Calculated properties

Q: What does SevenNet-l3i5 (machine-learned potential) give for rhombohedral Ge2BiSbTe5 (#160) (remark: doubtful: it includes the strain energy of another functional's geometry)?
A: The formation enthalpy is -0.13 eV/atom.

Q: What does DFT (LDA) give for HfTi4Se10 (P-3m1) (at 6 GPa)?
A: The density of states within about 0.4 eV of the Fermi energy is 0.312 states/eV per atom.

Task: estimate the DFT-PBEsol result for monoclinic Pt3NiGe2Si2 (#6).
Answer: formation enthalpy -0.58 eV/atom

Task: estimate the DFT (LDA) result for cristobalite SiO2 (#92) (biaxially strained by +3% in the (110) plane).
Answer: theoretical smallest valence-to-conduction band gap at the same k-point 5.470 eV
Experiment gives unstrained SiO2 (P42/mnm) an optical gap of 8.75 eV (single crystal, 290 K, optical absorption threshold).

Q: What does PBE+D3(BJ) give for trigonal ordered Mg0.5Zn0.5O (#156)?
A: The V/N is 12.0 A^3/atom.

Q: What does DFT-PBE give for cubic CdPdAl2 intermetallic (#225)?
A: The crystallographic density Dx is 6.732 g/cc, the average nearest-neighbour interatomic distance is 2.796 Å, the lattice parameter along the a axis is 6.457 Å and the avg. NN distance at the Cd site (8 neighbors) is 2.796 Å.

Q: What does DFT-PBEsol give for Nb2TiN3 (I4/mmm)?
A: The lowest ω_opt(Γ) (< 0 if imaginary) is 124.8 cm⁻¹.

Task: estimate the CHGNet 0.3.0 (machine-learned potential) result for rhombohedral lanthanum nickel silicide LaNi2Si (#166).
Answer: V/N 17.3 A^3/atom
When LaNi2Si (R-3m) is measured, the volume is 17.63 Å³/atom (293 K, diffraction).